At the r2SCAN level, tetragonal Cu2InTa2 [I4/mmm] shows a density of states within about 0.2 eV of the Fermi energy of 0.897 states/eV per atom, a directionally averaged bare plasma frequency of 4.992 eV, a free-carrier plasma energy in the ab plane of 5.382 eV, a Drude plasma frequency for light polarized along c of 4.104 eV, a mean ρ_0 × λ over crystal directions of 9.041 10⁻¹⁶ Ω m² and a ρ_0λ within the basal plane of 8.215 10⁻¹⁶ Ω m². At the HISS level, trigonal Au2CaGa2Sr [P-3m1] (uniaxial strain ε = +1.5% along [1-100]) shows a calculated E_gap of 0.0 eV. At the LDA level, Al4PAsSb2 [Amm2] shows a polycrystalline P-wave velocity of 5.516 km s⁻¹, a transverse acoustic velocity v_T in polycrystalline form of 3.137 km s⁻¹ and a Debye temperature derived from elastic moduli of 357.2 K. Experiment gives unstrained Si (Cmcm) a smallest direct gap of 1.39 eV (powder, optical absorption edge). At the RS-DDH level, open-framework Si (Si24) [Cmcm] (+3.38% shear strain between [010] and [001]) shows a calculated E_g^dir of 1.012 eV.